r2SCAN+D3(BJ) run on Y2Bi2Se3Te3 [Cm] finished: atomic volume = 31.4 Å3/atom
Vashishta (force field) run on α-quartz SiO2 [P3221, No. 154], biaxial ε∥ = +2%, (0001) plane finished: atomic volume = 12.9 Å3/atom [observed: unstrained SiO2 (P3121): volume 12.56 Å³/atom (diffraction)]
PBE+D4 run on tetragonal MgH2, P = 16 GPa finished: atomic volume = 7.9 Å3/atom [observed: MgH2 (P42/mnm) at ambient pressure: volume 10.27 Å³/atom (diffraction)]
MACE-MPA-0 (machine-learned potential) run on AuCuSn8 [C222, No. 21], -2% axial strain in the [100] direction finished: atomic volume = 25.3 Å3/atom
PBE+U run on RbMnMo2O8 [C2/m, No. 12] finished: atomic volume = 18.8 Å3/atom
AM05 run on zinc blende InN finished: atomic volume = 15.8 Å3/atom [observed: InN (P63mc): volume 15.39 Å³/atom (diffraction)]
DFT (r2SCAN) run on TiMo3N4 [P2/m, No. 10] finished: atomic volume = 9.9 Å3/atom
PET-OMat-S+D3(BJ) (machine-learned potential) run on elpasolite Cs2NaInCl6 finished: atomic volume = 29.6 Å3/atom
DFT-PBE run on CoNiGeSi [P21, No. 4], biaxial ε∥ = -0.5%, (100) plane finished: atomic volume = 11.9 Å3/atom
DFT-PBE run on rock-salt ZrN [Fm-3m] finished: atomic volume = 12.0 Å3/atom [observed: volume 11.99 Å³/atom (diffraction)]
DFT (r2SCAN) run on MgZnO2 [P-4m2, No. 115], biaxial ε∥ = -2%, (001) plane finished: atomic volume = 11.7 Å3/atom
PET-OMat-S (machine-learned potential) run on Zr5HfCN5 [P3m1, No. 156], -1.5% axial strain in the [1-100] direction finished: atomic volume = 12.1 Å3/atom
DFT-PBE run on BaAl2ZrO6 [I-42m, No. 121] finished: atomic volume = 11.1 Å3/atom
PET-OMat-S (machine-learned potential) run on Ti4Ru5Ni [P4/mmm, No. 123], biaxial ε∥ = -0.5%, (110) plane finished: atomic volume = 14.1 Å3/atom
PET-MAD-S 1.6 (machine-learned potential) run on Pb3Zr2TiO9 [Amm2, No. 38], P = 2 GPa finished: atomic volume = 13.7 Å3/atom
DFT (r2SCAN) run on tetragonal SrHfO3 [I4/mcm] finished: atomic volume = 13.6 Å3/atom
DFT (LDA) run on CdSnS2 [R3m, No. 160], -0.75% axial strain in the [1-100] direction finished: atomic volume = 25.3 Å3/atom
r2SCAN+D3(BJ) run on Mo4SSe7 [P3m1, No. 156] finished: atomic volume = 20.1 Å3/atom
TPSS run on NbAs [I41md, No. 109] finished: atomic volume = 17.7 Å3/atom [observed: volume 17.39 Å³/atom (diffraction)]
DFT-PBE run on Pt2In3Ga [P-4m2, No. 115], P = 3 GPa finished: atomic volume = 20.8 Å3/atom
PBE+rVV10L run on AlCu [P4/mmm, No. 123] finished: atomic volume = 13.5 Å3/atom [observed: AlCu (C2/m): volume 14.03 Å³/atom (diffraction)]
rVV10 run on Si4C3Ge [R3m] finished: atomic volume = 13.9 Å3/atom
DFT-PBE run on GeSi5N8 [Pm, No. 6] finished: atomic volume = 11.0 Å3/atom
PBE+D3 run on spinel MgIn2O4 [Fd-3m, No. 227] finished: atomic volume = 13.0 Å3/atom